CrTiCN (space group P4/mmm, no. 123) by PET-OMat-S (machine-learned potential) (remark: not the ground state) → incompressibility 207 GPa
wurtzite GaP (space group P63mc, no. 186), +1.5% uniaxial strain along [1-100] by HSE06@PBE → calculated min. direct gap 1.983 eV [experiment: GaP (P63mc): band gap 2.19 eV (nanostructure, film, 10 K, photoluminescence excitation)]
Sn2ZrSiO6 (space group Amm2, no. 38), on the lattice of Ge2ZrSiO6 by r2SCAN+rVV10 → calculated min. direct gap 2.255 eV
AuBiTe2 (space group P3m1, no. 156) by PET-OMat-S (machine-learned potential) → formation energy -0.01 eV atom⁻¹
Mg6S4TeSe (space group P3, no. 143), -3.6% biaxial strain in the (0001) plane, other dimensions held by mBJ → calculated bandgap 4.20 eV
Ba3TaPb2O9 (space group P4/mmm, no. 123) by SevenNet-l3i5 (machine-learned potential) → formation energy -2.17 eV atom⁻¹
Ba2AlVO6 (space group Pmm2, no. 25) by r²SCAN (remark: doubtful: it includes the strain energy of another functional's geometry) → formation energy -2.99 eV atom⁻¹
Ru2GeSi (space group P21), +4.5% uniaxial strain along [100], other dimensions held by GGA-PBEsol → average nearest-neighbour interatomic distance 2.424 Å, shortest center-to-vertex distance in the Ge coordination polyhedron 2.450 Å, first-shell Ge bond distance (max.) 3.054 Å